Simulation summary

GGA-PBEsol gives Y3TiCd5Si6 (P31m) a cell volume per atom of 21.5 Å3/atom.
optB88-vdW predicts that a neutral Se-on-Sb antisite (site 3 of 3) in GeBiSb<sub>3</sub>Se<sub>7</sub> (P3m1, trigonal) (36-atom host supercell, chemical potentials taken from the elemental phases) (remark: doubtful: it includes the strain energy of another functional's geometry) has an E<sub>f</sub> of 1.59 eV.
GGA-PBEsol predicts that the (101) surface of CuO (P42/mmc) (5.1 Å film) (remark: doubtful: it includes the strain energy of another functional's geometry) has a surface formation energy of 0.69 J/m^2.
r²SCAN predicts that a N-on-O substitution (next to 2 Ta) in NbTaO<sub>5</sub> (Pm, monoclinic) (substituted fraction x = 1/20) has a substitution energy of 5.30 eV.
GGA-PBE gives a (11-20)-oriented ordered Ga<sub>0.5</sub>Al<sub>0.5</sub>P surface (P3m1, trigonal) (thickness t = 9.6 Å) an ionization potential of 5.73 eV.
HSE predicts that a (0001)-oriented beta-tritin tetranitride surface (P6<sub>3</sub>/m, hexagonal) (thickness t = 6.9 Å) has an ionization potential of 5.85 eV. Experimentally, Sn3N4 (Fd-3m) has an ionisation energy of 5.9 eV (film).
GGA-PBEsol gives the (001) surface of β-RuP4 (P-1) (18.6 Å film) a mean nearest-neighbour (NN) spacing of 2.212 Å, a geometric slab thickness excluding atomic radii of 17.69 Å and a shortest interatomic distance of 2.162 Å.
r2SCAN+rVV10 gives a P-on-S substitution in Pt<sub>2</sub>STe<sub>2</sub>Se (P3m1, trigonal) (substituted fraction x = 1/4) a DOS near E<sub>F</sub> (about ±0.4 eV) of 0.232 states/eV per atom.
HSE predicts that In<sub>2</sub>AlYN<sub>4</sub> (Cmmm, orthorhombic) has a calculated band gap of 1.28 eV.
GGA-PBEsol gives HfZr3C2N2 (Cmmm) (remark: doubtful: it includes the strain energy of another functional's geometry) an enthalpy of formation of -1.50 eV/atom.
r²SCAN predicts that Si<sub>2</sub>GeN<sub>4</sub> (P1, triclinic) has a unit-cell edge length a of 5.724 Å, a b of 7.881 Å and a c-axis lattice parameter of 7.915 Å.
GGA-PBEsol gives a Cd-on-Al substitution in Al<sub>2</sub>AgPd<sub>4</sub>Li (R-3m, rhombohedral) (25% Cd doping) a unit-cell edge length a of 4.328 Å, an average bond length at the dopant site (14 nearest neighbors) of 2.874 Å and a lattice volume change on a per-atom basis of 2.751 %.
GGA-PBEsol gives an Al-on-Zn substitution in indium gallium zinc oxide (R3m, rhombohedral) (substituted fraction x = 1/4) a unit-cell edge length a of 3.328 Å, a c-axis lattice parameter of 25.68 Å, an average bond length at the dopant site (4 nearest neighbors) of 1.826 Å and a lattice volume change on a per-atom basis of 0.145 %.
GGA-PBEsol predicts that a C-on-N substitution (site 1 of 5) in ordered Sc<sub>0.625</sub>Al<sub>0.375</sub>N (P-6m2, hexagonal) (12.5% C doping) (remark: doubtful: the moment doesn't fit the electron count, so bands are partly filled on this k-mesh) has a net spin magnetisation per cell of 0.569 Bohr magnetons and a maximum local spin moment of 0.176 Bohr magnetons.
GGA-PBEsol predicts that a (001)-oriented cubic zirconium(III) nitride surface (thickness t = 15.9 Å) has a DOS near E<sub>F</sub> (about ±0.2 eV) of 0.327 states/eV per atom.
PBE+D3(BJ) predicts that a sheet of BiSbSe2Te (R3m) (1 layer) has an ionization potential of 5.57 eV.
LDA gives a 2D form of Sn<sub>3</sub>S<sub>2</sub>Se<sub>4</sub> (Cm, monoclinic) (1L) (remark: doubtful) an ionization potential of 6.19 eV.
rev-vdW-DF2 predicts that WTaTe<sub>4</sub> (P-6m2, hexagonal) (remark: doubtful: the average over energy may be far from the value at the Fermi level itself, and can even change the other way) has a DOS near E<sub>F</sub> (about ±0.4 eV) of 0.438 states/eV per atom.
LDA predicts that Ga<sub>3</sub>GdO<sub>6</sub> (R3, rhombohedral) has a calculated band gap of 2.88 eV.
PBE+rVV10L predicts that C54 titanium digermanide (Fddd, orthorhombic) (remark: doubtful: it includes the strain energy of another functional's geometry) has an enthalpy of formation of -0.48 eV/atom.
GGA-PBE gives a Fe-on-Ti substitution in a sheet of titanous chloride (substituted fraction x = 1/8) a vacuum work function of 5.37 eV.
GGA-PBE predicts that a (100)-oriented film of Sc<sub>3</sub>Y<sub>2</sub>N<sub>5</sub> (approximately 10 Å thick, {211} in cubic notation) has an ionization potential of 3.09 eV.
r2SCAN+rVV10 predicts that a (110)-oriented beta-mercury(II) sulfide surface (thickness t = 8.3 Å) has an electron affinity of 4.81 eV.
GGA-PBE predicts that AuAg<sub>4</sub>Sr (P-6m2, hexagonal) has a DOS near E<sub>F</sub> (about ±0.4 eV) of 0.372 states/eV per atom and a ΔH<sub>mix</sub> relative to SrAg<sub>5</sub> (P6/mmm) and SrAu<sub>5</sub> (P6/mmm) of -30.72 meV per atom.
GGA-PBE gives the (100) surface of HfWO4 (I-4m2) (4.0 Å film) a mean nearest-neighbour (NN) spacing of 1.930 Å, a geometric slab thickness excluding atomic radii of 2.878 Å and a shortest interatomic distance of 1.809 Å.
PBE+rVV10L gives a neutral Ge monovacancy (site 2 of 3) in Si<sub>2</sub>CGe (Cm, monoclinic) (24-atom supercell) a DOS near E<sub>F</sub> (about ±0.4 eV) of 0.149 states/eV per atom.
GGA-PBEsol predicts that a neutral Zn-on-Sc antisite in ZnMgSc<sub>4</sub>S<sub>8</sub> (F-43m, cubic) (28-atom supercell) has a mean outward displacement of first-shell atoms from the defect site of -0.030 Å and a largest host-atom relaxation distance of 0.043 Å.
SCAN gives a (100)-oriented BAl<sub>2</sub>P<sub>2</sub>As surface (Imm2, orthorhombic) (thickness t = 9.2 Å) an electron affinity of 4.60 eV.
revPBE gives indium metal (P6<sub>3</sub>/mmc, hexagonal) a DOS near E<sub>F</sub> (about ±0.2 eV) of 0.484 states/eV per atom.
GGA-PBEsol gives MoTi<sub>3</sub>CN (Imm2, orthorhombic) a DOS near E<sub>F</sub> (about ±0.2 eV) of 0.481 states/eV per atom.
revPBE gives hafnium(IV) oxide (P4<sub>2</sub>/nmc, tetragonal) a calculated min. direct gap of 4.716 eV. As measured, HfO2 (phase not stated) has a smallest direct gap of 5.9 eV.
GGA-PBEsol predicts that a B-on-N substitution (site 2 of 2) in β-niobium subnitride (11.1% B doping) has a unit-cell edge length a of 5.295 Å, a c-axis lattice parameter of 4.946 Å, an average bond length at the dopant site (6 nearest neighbors) of 2.200 Å and a lattice volume change on a per-atom basis of 1.314 %.